DFT results

Calculations on Ti4MnIr3 (I4/mmm, no. 139) with r²SCAN yield a modulus of rigidity (G) of 70.3 GPa, a Young modulus of 191 GPa, a Poisson's ratio of 0.36, a density of 11.8 g/cm^3, an inverse volume compressibility of 221 GPa and an elastic anisotropy (universal index) of 1.8. Experimentally, Li3TaO4 (alloy, Fm-3m) has a band gap of 4.65 eV. Calculations on Li3TaO4 (lithium orthotantalate) (C2/m, no. 12) with r²SCAN yield a calculated bandgap energy of 3.17 eV.